Computed values

Compound  Space group  Case  Functional  Remark  ω_max(Γ) [cm-1]  measured
ordered Si0.5Sn0.5  No. 160  -  PBEsol  without LO-TO splitting  346  -
NbRu2Pt  No. 123  -  r2SCAN  without LO-TO splitting  204  -
AgMgBi  No. 12  -  r2SCAN  without LO-TO splitting  235  -
TiW3  Immm  on the lattice of TiCr3  HSE06  without LO-TO splitting  448  -
CrRh3  No. 221  -  rVV10  without LO-TO splitting  224  -
CsRb3Sr2Ca2As4  No. 42  at 0.5 GPa  r2SCAN  without LO-TO splitting  211  -
Hg3ZnS2Te2  No. 25  on the lattice of Cd3ZnS2Te2  PBEsol  without LO-TO splitting  256  -
GeTe2  P-3m1  -  r2SCAN  without LO-TO splitting  163  -
Mg3Hf2  No. 166  -  SevenNet-l3i5 (machine-learned potential)  without LO-TO splitting  227  -
Nb2Re3  No. 12  -  r2SCAN  without LO-TO splitting  254  -
10H-SiC  No. 156  -0.5% biaxial strain in the (10-10) plane  r2SCAN  without LO-TO splitting  976  unstrained SiC (3-layer polytype, F-43m): highest zone-centre phonon 795 cm⁻¹ (Raman)
HfIrAu2  No. 123  -  PBEsol  without LO-TO splitting  163  -
MgOsO4  No. 30  -  r2SCAN  doubtful; without LO-TO splitting  779  -
CdIn2SnO6  R3  +3% uniaxial strain along [1-100]  r²SCAN+D3(BJ)  without LO-TO splitting  622  -
CsIn5Bi2  No. 156  -  PBEsol  without LO-TO splitting  161  -
K2Mg2Si2O7  No. 162  at 1.5 GPa  r2SCAN  without LO-TO splitting  945  -
Sr2CN2F2  P-3m1  -  PBEsol  without LO-TO splitting  2100  -
CdSiBi2  No. 122  -  PBEsol  without LO-TO splitting  295  -
SiO2  No. 182  -  r2SCAN  without LO-TO splitting  1269  SiO2 (rutile (stishovite), P42/mnm): highest zone-centre phonon 967 cm⁻¹ (Raman scattering)
Zn2SbBr  No. 115  -  PET-OMAD-S (machine-learned potential)  without LO-TO splitting  248  -
SrCuSn2Si  No. 107  -  PET-OMat-S (machine-learned potential)  without LO-TO splitting  310  -
BaAg2F8  No. 97  -  SevenNet-l3i5 (machine-learned potential)  without LO-TO splitting  532  -
WMo2Se2Te4  No. 187  -  rVV10  without LO-TO splitting  277  -
BaYAgSe3  No. 63  -  PET-OMAD-S (machine-learned potential)  without LO-TO splitting  190  -
ZnAlPTe  No. 160  -  PBEsol  without LO-TO splitting  399  -
Ba2Sr2Pd  No. 123  -  PBEsol  without LO-TO splitting  127  -
Ba2Au2SnSbGe4  Amm2  -  PBEsol  without LO-TO splitting  196  -
B2 CoGa  No. 221  -1% uniaxial strain along [001]  HSE06  without LO-TO splitting  243  -
Be3ZnSeTe3  No. 6  +2% biaxial strain in the (100) plane, other dimensions held  PBEsol  without LO-TO splitting  501  -
Zr2Co  I4/mcm  -  r2SCAN  without LO-TO splitting  207  -
Pb3ZnS3Te  No. 160  -  HSE06  without LO-TO splitting  294  -
RhCu3  No. 47  -  PBEsol  without LO-TO splitting  256  -